Crystal & Space group & Case & Functional & Remark & Result & lab value \\
\hline
Cd2SSe & P-4m2 & P substituting for Se, 1 in 8 & hybrid DFT (HSE06) & doubtful: the k-mesh, or the interpolation on it, may be too coarse & cell spin magnetic moment 1 μ_B; largest single-site spin moment (m$_{max}$) 0.372 μ_B & - \\
Mg3Y3Pt2Al & P31m & neutral Pt vacancy, 54-atom cell & hybrid DFT (HSE06) & - & near-Fermi-level density of states (DOS, window half-width ≈ 0.4 eV) 0.585 states/eV per atom & - \\
BaCuSb & P6$_{3}$/mmc & (11$\bar{2}$0)-oriented surface, thickness t = 6.8 Å & r2SCAN+D3(BJ) & - & EA 2.92 eV & - \\
CrRh$_{3}$ & P6$_{3}$/mmc & - & DFT (r2SCAN) & - & volume per atom 13.6 Å³/atom & - \\
monoclinic lanthanum tantalate & - & sulfur-on-oxygen substitution (site 4 of 4), 1 out of 16 & DFT-LDA & - & computed largest energy gap near the Fermi level 2.402 eV; computed E$_{gap}$ (HOMO-LUMO) 2.402 eV & - \\
AuCuSi & F$\bar{4}$3m & (110)-oriented surface, thickness t = 6.1 Å & vdW-DF3-opt1 & - & WF 4.89 eV & - \\
HfMo$_{3}$Nb$_{2}$ & P4/mmm & scandium-on-niobium substitution, 1 out of 8 & DFT (PBEsol) & - & near-Fermi-level density of states (DOS, window half-width ≈ 0.4 eV) 1.099 states/eV per atom & - \\
Nb$_{3}$Ta$_{4}$ & R$\bar{3}$m & - & HSE12s & - & near-Fermi-level density of states (DOS, window half-width ≈ 0.4 eV) 1.176 states/eV per atom & - \\
Cu3Au-type Pt$_{3}$Ti & - & cerium-on-titanium substitution, 1 out of 8 & PBEsol+SOC & - & near-Fermi-level density of states (DOS, window half-width ≈ 0.4 eV) 0.960 states/eV per atom & - \\
ScRu2P2 & I4/mmm & neutral Sc vacancy, 25-atom cell & DFT (PBEsol) & - & near-Fermi-level density of states (DOS, window half-width ≈ 0.4 eV) 0.410 states/eV per atom & - \\
CoCu$_{4}$Ni$_{5}$ & P4/mmm & (110)-oriented surface, thickness t = 3.5 Å & hybrid DFT (HSE06) & - & computed VBM–CBM gap 0.00 eV & - \\
Co$_{4}$Ni$_{5}$ & I4/mmm & (100)-oriented surface, thickness t = 7.4 Å & r2SCAN+SOC & - & near-Fermi-level density of states (DOS, window half-width ≈ 0.2 eV) 0.993 states/eV per atom; largest single-site spin moment (m$_{max}$) 2.054 μ_B; max. abs. orbital moment on a single atom 0.080 μ_B & - \\
Al$_{2}$LaMgPt$_{4}$ & R$\bar{3}$m & neutral interstitial platinum, 32-atom supercell & MS-B86bl & - & near-Fermi-level density of states (DOS, window half-width ≈ 0.4 eV) 0.381 states/eV per atom & - \\
Al$_{2}$As$_{3}$B$_{3}$Sb$_{2}$ & C2 & germanium-on-aluminum substitution (site 2 of 2), 1 out of 10 & hybrid DFT (HSE06) & - & near-Fermi-level density of states (DOS, window half-width ≈ 0.4 eV) 0.168 states/eV per atom & - \\
rhombohedral perovskite LAO & - & tantalum-on-lanthanum substitution, 1 out of 8 & DFT (r2SCAN) & - & substitution energy E$_{sub}$ 7.43 eV & - \\
iron disilicide (FeSi$_{2}$) & P4/mmm & iridium-on-silicon substitution, 1 out of 16 & r2SCAN+SOC & - & substitution energy E$_{sub}$ 0.58 eV & - \\
CaLi$_{4}$P$_{2}$ & C2/m & - & DFT (r2SCAN) & doubtful & electron band mass 0.44 mₑ & - \\
Ge$_{2}$NbTa$_{2}$ & P4/mbm & - & DFT-LDA & doubtful: it includes the strain energy of another functional's geometry & ΔH$_{f}$ -0.37 eV/atom & - \\
BaCu$_{2}$P$_{2}$ & P4/nmm & (100)-oriented surface, thickness t = 6.3 Å & DFT (PBEsol) & - & WF 3.78 eV & - \\
In2Ga2Al3Sb7 & Imm2 & Cd substituting for Al (site 1 of 2), 1 in 6 & hybrid DFT (HSE06) & - & substitution energy E$_{sub}$ 0.94 eV & - \\
CoNiAs & P-62m & neutral Ni-on-As antisite (next to 3 Co and 6 Ni), 27-atom cell & DFT (PBEsol) & - & near-Fermi-level density of states (DOS, window half-width ≈ 0.4 eV) 0.988 states/eV per atom; degree of spin polarisation around E$_{F}$ -37.28 %; cell spin magnetic moment 5.67 μ_B; largest single-site spin moment (m$_{max}$) 1.166 μ_B & - \\
Ni3In & P63/mmc & (0001) surface, 8.3 Å film & hybrid DFT (HSE06) & - & computed VBM–CBM gap 0.00 eV & bulk Ni3In (P63/mmc): band gap = 0 eV (a metal, no gap) \\
chromium selenide bromide (CrSeBr) & Pmmn & two-dimensional (2D) nanosheet, 2-layer-thick film & r2SCAN+rVV10 & - & cleaving energy 0.26 J/m^2 & - \\
Cl$_{6}$Cs$_{2}$MnTl & Fm$\bar{3}$m & (110)-oriented surface, thickness t = 7.5 Å & HSE12s & doubtful: this k-mesh is coarse for a metal & ionization potential (IP) 7.10 eV & - \\